Computed values

K$_{2}$TaBiO$_{6}$ (space group P4/mmm, tetragonal) by GGA-PBE → Voigt–Reuss–Hill shear modulus 90.83 GPa, modulus of elasticity (Hill average) 215.1 GPa, elastic tensor component C$_{11}$ 301.6 GPa, elastic tensor component C$_{12}$ 37.14 GPa, elastic tensor component C$_{13}$ 23.34 GPa, elastic tensor component C$_{33}$ 254.2 GPa
TiC$_{2}$O$_{6}$ (space group C222, orthorhombic) by SevenNet-0 (machine-learned potential) → mean atomic volume 11.7 Å³/atom
B1 NdS, -2.4% uniaxial strain parallel to [001] by GGA-PBE → mean atomic volume 23.7 Å³/atom [measured: unstrained NdS (Fm-3m): volume = 23.03 Å³/atom (diffraction)]
Mn$_{2}$CoPd (space group P4/mmm, tetragonal) by GGA-PBE → magnetization M 2.27 μB/atom